Computed values

Crystal  Symmetry  Case  Functional  Remark  Calculated energy gap [eV]  expt.
Hf2ZrTiO8  I-42m, #121  uniaxial strain ∥ [100]: +0.8%  GGA-PBEsol  -  3.30  -
ZrSn3Se8  P-3m1, #164  uniaxial strain ∥ [1-100]: -1.5%  GGA-PBE  -  0.00  -
CrMoN2  P63/mmc, #194  -  LAK  doubtful  0.00  -
AgBr  F-43m  +1.5% biaxial strain in the (001) plane, other dimensions held  HSE06@PBE  -  2.44  AgBr (Fm-3m): band gap 2.69 eV (an indirect gap, at 4.2 K, by optical absorption, on a pure crystal)
BaTiO3  P4mm, #99  at the lattice parameters of PbTiO3  GGA-PBE  -  1.93  unstrained BaTiO3 (P4mm): band gap 3.2 eV
ordered AlAs0.75Sb0.25  R3m, #160  P = 8 GPa  GW (G₀W₀@PBE)  -  1.08  -
Ge2As2Te5  P-3m1  -  GW (G₀W₀@PBE)  doubtful: the k-points may have missed a band edge, or a crossing of bands  0.36  -
β-SiBr4  -  +1.5% biaxial strain parallel to (100), zero out-of-plane strain  LDA  -  3.81  -
SbAlSe2Te  -  freestanding sheet  GGA-PBE  -  0.69  -
KInClBr  P4mm  -  GW (G₀W₀@PBE)  -  4.01  -
rock salt YN  -  -  GGA-PBE  -  0.21  band gap 1.5 eV
AlBN2  Pmm2, #25  P = 4 GPa  HSE06@PBE  -  3.78  -